TaSn2S4Se2, Cl substituting for S (next to 3 Sn) in a sheet, 1 in 12 by PET-OMAD-S (machine-learned potential) => substitution energy -0.65 eV
SrMgZnAuGa2 (space group C2/m, no. 12) by DFT (r2SCAN) => mean nearest-neighbour (NN) distance of zinc for a coordination number of 3 2.524 Å, mean nearest-neighbour (NN) distance of gold for a coordination number of 3 2.583 Å
La2BiSbO4Te2 (space group Amm2, no. 38) by TM => harmonic mean of the directional hole effective masses 0.842 m₀
Sn3Pt2S10 (tin platinum sulfide) (space group C2/m, no. 12), bromine substitutional on sulfur (Br_S) (site 1 of 5), 1 in 30 by r²SCAN+rVV10 => substitution energy 0.47 eV
PdPt2Sb2 (palladium platinum antimonide) (space group R-3m, no. 166), indium substitutional on antimony (In_Sb), 1 in 14 by r²SCAN+SOC (remark: doubtful: it includes the strain energy of another functional's geometry) => substitution energy 0.08 eV
Zr3Co2PtAl3 intermetallic (space group P-62m, no. 189), (10-10) facet, 18.0 Å film by hybrid DFT (HSE06) => density of states N(E) averaged over approximately E_F ± 0.2 eV 0.499 states/eV per atom
Zr6In2N (zirconium indium nitride) (space group Fm-3m, no. 225), oxygen substitutional on nitrogen (O_N), 1 in 4 by DFT (r2SCAN) => density of states N(E) averaged over approximately E_F ± 0.4 eV 0.899 states/eV per atom
Ta2Fe3Ga intermetallic (space group P63/mmc, no. 194) by PBEsol+DMFT => largest lasting magnetic moment of any d shell in the paramagnetic regime 1.060 Bohr magnetons, largest instantaneous d-shell magnetic moment 2.023 Bohr magnetons, quasiparticle mass renormalization 2.541
TiB (titanium boride) (space group Pnma, no. 62), gallium substitutional on boron (Ga_B), 12.5% Ga by HSE03 => density of states N(E) averaged over approximately E_F ± 0.4 eV 0.378 states/eV per atom
ZrInSn (space group Cmcm) by DFT-LDA => density of states N(E) averaged over approximately E_F ± 0.2 eV 0.521 states/eV per atom
CdZn3O4 (cadmium zinc oxide) (space group Pm, no. 6), neutral cadmium vacancy (V_Cd) (site 1 of 2), 32-atom cell by r²SCAN+D3(BJ) (remark: doubtful: the moment doesn't fit the electron count, so bands are partly filled on this k-mesh) => computed largest energy gap near the Fermi level 0.798 eV, computed occupied-unoccupied gap 0.000 eV [measured: CdZn3O4 (alloy, P63mc): band gap = 2.46 eV (film, near-band-edge luminescence)]
YAg2Si2 (yttrium silver silicide) (space group I4/mmm, no. 139), strontium substitutional on yttrium (Sr_Y), 1 in 5 by hybrid DFT (HSE06) => substitution energy 0.83 eV